DFT results

Within DFT-PBEsol, orthorhombic MgNb2O6 [P21212, #18] is found to have a mean atomic volume of 11.3 Å^3/atom. In experiments on MgNb2O6 (Pbcn), the volume is 11.31 Å³/atom (diffraction).

Within PET-OMAD-S+D3(BJ) (machine-learned potential), Ga2BAs3 [P3m1] is found to have a mean atomic volume of 19.0 Å^3/atom.

Within EAM (force field), tetragonal PtPb4 [P4/nbm, #125] (P = 3 GPa) (remark: doubtful: it relaxed to a cell whose proportions differ from the given one's by over 8%) is found to have a mean atomic volume of 27.3 Å^3/atom. As measured, PtPb4 (P4/nbm) at ambient pressure has a volume of 26.55 Å³/atom (diffraction).

Within EAM (force field), rhombohedral Fe4Co3 [R3, #146] (P = 10 GPa) is found to have a mean atomic volume of 10.7 Å^3/atom.

Within PBEsol+U, tetragonal Ba2HfZrO6 [P4/mmm, #123] is found to have a mean atomic volume of 14.5 Å^3/atom.

pre-perovskite PbTiO3 [I4/m] (+2% uniaxial strain along [110]) was studied in DFT-PBE, where its mean atomic volume equals 15.5 Å^3/atom. Measurements on unstrained PbTiO3 (I4/m) find a volume of 14.65 Å³/atom (293 K, diffraction).

tetragonal PbTiN2 [P4/nmm, #129] was studied in CHGNet 0.3.0 (machine-learned potential), where its mean atomic volume equals 14.8 Å^3/atom.

tetragonal TaNbRu2 [P4/mmm, #123] was studied in DFT-PBEsol, where its mean atomic volume equals 15.6 Å^3/atom.

Within PW91, trigonal Mg3P2 [P-3m1, #164] is found to have a mean atomic volume of 20.1 Å^3/atom. Measurements on Mg3P2 (Pn-3m) find a volume of 20.75 Å³/atom (diffraction).

Within DFT-PBE, cubic SrMg [Pm-3m, #221] is found to have a mean atomic volume of 36.7 Å^3/atom.

Within DFT-PBEsol, ThFe4Al8 [I4/mmm] is found to have a mean atomic volume of 14.6 Å^3/atom.

Within SevenNet-0 (machine-learned potential), Sn2Si3 [Cm] (-1% biaxial strain in the (001) plane) is found to have a mean atomic volume of 25.7 Å^3/atom.

Within GFN1-xTB (tight binding), monoclinic GeSi2N4 [Cc, #9] (-1% (010) biaxial strain) is found to have a mean atomic volume of 10.7 Å^3/atom.

Within PET-OMat-S (machine-learned potential), Li2SrNb2O7 [Cmcm] (-0.75% biaxial strain in the (001) plane) is found to have a mean atomic volume of 12.1 Å^3/atom. Experimentally, unstrained Li2SrNb2O7 (Cmcm) has a volume of 11.74 Å³/atom (diffraction).

Within DFT-PBEsol, hexagonal YLuO3 [P63/mmc, #194] is found to have a mean atomic volume of 14.4 Å^3/atom.

Within DFT-PBE, cubic Si5Ge3 [P-43m, #215] (-2.25% uniaxial deformation along [110]) is found to have a mean atomic volume of 21.4 Å^3/atom.

hexagonal WPtS4 [P-6m2, #187] (+2% (0001) biaxial strain) was studied in GFN1-xTB (tight binding), where its mean atomic volume equals 17.2 Å^3/atom.

Within DFT-PBE, LiDy2Co2 [P4/mbm] is found to have a mean atomic volume of 19.1 Å^3/atom.

Within DFT-PBEsol, half-Heusler YPtSb is found to have a mean atomic volume of 23.2 Å^3/atom. When it is measured, the volume is 23.05 Å³/atom (diffraction).

rhombohedral GeC [R-3m, #166] (P = 6 GPa) was studied in PBE+D3, where its mean atomic volume equals 13.8 Å^3/atom.

Within PBE+D3(BJ), Zn2SSe [P-4m2] is found to have a mean atomic volume of 21.0 Å^3/atom.

orthorhombic Zn3PBi [Pmm2, #25] (+1.6% (001) biaxial strain) was studied in MACE-MPA-0 (machine-learned potential), where its mean atomic volume equals 22.9 Å^3/atom.

tetragonal LuYTi2O6 [P4/mmm, #123] was studied in DFT-r2SCAN, where its mean atomic volume equals 11.4 Å^3/atom.

monoclinic Na2ZnSiO4 [Pc, #7] was studied in DFT-r2SCAN, where its mean atomic volume equals 12.5 Å^3/atom. Experimentally, it has a volume of 12.51 Å³/atom (diffraction).